Computed values

Calculations on tetragonal yttrium oxyfluoride (space group #129) (sheared by +1.5% between the [110] and [001] axes) with r²SCAN (remark: doubtful: the differences between the cells may be largely numerical noise or rounding) yield a total (electronic + ionic) dielectric constant of 13.6.
Calculations on monoclinic SrAsH (space group #11) (-0.8% biaxial strain parallel to (010)) with r²SCAN (remark: without LO-TO splitting) yield a highest-frequency Γ mode without LO–TO splitting of 1995 1/cm.
Calculations on rhombohedral MgZn₃O₄ (space group #160) with HSEsol yield a computed VBM–CBM gap of 2.71 eV. As measured, Mg0.25Zn0.75O (alloy, wurtzite, P63mc) has a band gap of 3.8 eV (film, 300 K, optical absorption).
Calculations on TiRuPdGa (space group I-4m2) with HSE06 yield a ΔEf of -0.82 eV per atom.
Calculations on trigonal Si₃Ge₂Sn (space group #156) (-1.6% strain applied along the [0001] axis) with HSE06 yield a volume of 22.9 Å3/atom.
Calculations on Ti6Mo2CuNi3 (space group I4mm) with MS-B86bl (remark: doubtful: it includes the strain energy of another functional's geometry) yield a ΔH_mix relative to Ti₃MoCu₂ (P4/mmm) and Ti₃MoNi₂ (P4/mmm) of 3.504 meV/atom.
Calculations on orthorhombic Ca₄NPSe (space group #63) with r²SCAN yield a computed VBM–CBM gap of 1.15 eV.
Calculations on orthorhombic Y₂Pd₄AlGa₃ (space group #38) with GGA-PBEsol yield a bulk modulus B0 of 112 GPa.
With LDA, we obtain for tetragonal TaNbW₃ (space group #107) a density of electronic states g(E) within roughly 0.2 eV on either side of the Fermi level of 0.482 states/eV per atom.
Calculations on CsAlS2 (space group C2/c) (+1.6% uniaxial strain along [010]) with GGA-PBEsol (remark: without LO-TO splitting) yield a highest-frequency Γ mode without LO–TO splitting of 517 1/cm.
Calculations on monoclinic Al₃GaGeAs₂Se (space group #8) with HSE06 yield a highest zone-center phonon frequency of the computed cell of 385.6 1/cm and a ΔH_mix relative to Ga₄GeAs₂Se (I-42m) and Al₄GeAs₂Se (I-42m) of 0.060 meV/atom.
Calculations on monoclinic PbBiF₅ (space group #15) with GGA-PBEsol yield a Hill shear modulus of 15.08 GPa, a polycrystalline Young's modulus (Hill) of 40.65 GPa, a Poisson's ratio (Hill) of 0.348, a vL (polycrystal) of 3.341 km/s and a speed of sound (shear waves, polycrystal) of 1.614 km/s.
With GGA-PBEsol, we obtain for rhombohedral strontium hafnate (SrHfO₃) (space group #167) a volume of 13.5 Å3/atom.
Calculations on orthorhombic LaCeIr₂Ga₆ (space group #38) with r²SCAN yield a crystal density of 9.239 g cm⁻³, an average nearest-neighbor distance of 2.597 Å, an a-axis lattice constant of 6.071 Å, a cell length b of 6.074 Å, a c-axis lattice parameter of 10.55 Å and a mean bond length at the La site for 16-fold coordination of 3.342 Å.
Calculations on rhombohedral CdLaLuSiO₆ (space group #146) with GGA-PBEsol yield a ΔEf of -2.79 eV per atom.
With B3PW91, we obtain for NaKS (space group P4/nmm) a computed VBM–CBM gap of 3.17 eV.
Calculations on trigonal Mg₅ZnSe₂Te₄ (space group #156) with PET-OMAD-S (machine-learned potential) yield an elastic stiffness c44 of 9.49 GPa, a Poisson's ratio (Hill) of 0.365, a vL (polycrystal) of 3.723 km/s, a speed of sound (shear waves, polycrystal) of 1.717 km/s and a Debye temperature from elastic wave velocities of 185.5 K.
Calculations on chalcopyrite zinc tin antimonide (-1% strain applied along the [110] axis) with r²SCAN yield an elastic strain energy of 0.757 meV/atom and an applied uniaxial stress (σ > 0 for tension) of -0.761 GPa.
Calculations on AgGaSO5 (space group C2/c) with GGA-PBEsol yield a bulk modulus B0 of 88 GPa.
With GGA-PBEsol, we obtain for Al3PAs2 (space group P3m1) (remark: without LO-TO splitting) a highest-frequency Γ mode without LO–TO splitting of 427 1/cm.
With GW (G₀W₀@r²SCAN), we obtain for orthorhombic GaAl₂As₃ (space group #20) a computed Eg^dir of 2.050 eV.
With HSE06, we obtain for tetragonal TaZr₄Zn₃ (space group #123) (remark: doubtful: it includes the strain energy of another functional's geometry) a ΔEf of -0.16 eV per atom.
Calculations on LaCuO3 (space group R-3c) (-1.2% uniaxial strain along [11-20]) with WC yield a volume of 11.4 Å3/atom. In the lab, unstrained LaCuO3 (R-3c) shows a volume of 11.54 Å³/atom (diffraction).
Calculations on trigonal RbLiGeF₆ (space group #149) (at the lattice parameters of CsLiGeF₆) with HSE06 yield a computed VBM–CBM gap of 8.33 eV.